DFT results

Q: What does DFT (PBEsol) give for Pd₅Fe₃ (P4/mmm, #123)?
A: The lattice constant a is 2.704 Å and the lattice constant c is 14.85 Å.

Q: What does DFT (PBEsol) give for FeMn₃B₄ (Pc, #7)?
A: The mean distance from Mn to its 7 nearest neighbours is 2.148 Å and the mean distance from Fe to its 7 nearest neighbours is 2.153 Å.

Task: estimate the rVV10 result for ZrSn3S7Se (Pm).
Answer: mean electron mass 0.67 m_e

Task: estimate the DFT (PBEsol) result for Pt₅Fe (C2/m, #12).
Answer: energy of formation -0.1 eV/atom

In the lab, CoMnGe (P63/mmc) shows an ordered moment of 2.4 μB (hexagonal Ni2In-type, for Mn, NMR).
Q: What does DFT (PBEsol) give for hexagonal CoMnGe?
A: The density of states within about 0.4 eV of the Fermi level is 0.784 states/eV per atom, the spin polarisation near the Fermi level is -10.76 % and the largest spin moment on one atom is 2.457 μB.

Task: estimate the r2SCAN meta-GGA result for ordered Mg₀.₂₅Cd₀.₂₅Hg₀.₅Se (I4̄2m, #121).
Answer: energy of formation -0.7 eV/atom

Q: What does HSE06 hybrid DFT give for In substituting for Si (6-fold site) in Sn2GeSi3N8 (C2/m) (1 in 6) (remark: doubtful: it includes the strain energy of another functional's geometry)?
A: The substitution energy is 4.5 eV.

Task: estimate the DFT-LDA result for Zn substituting for Ge (site 1 of 2) in Ni2Ge (P-62m) (1 in 9) (remark: doubtful: it includes the strain energy of another functional's geometry).
Answer: substitution energy 0.6 eV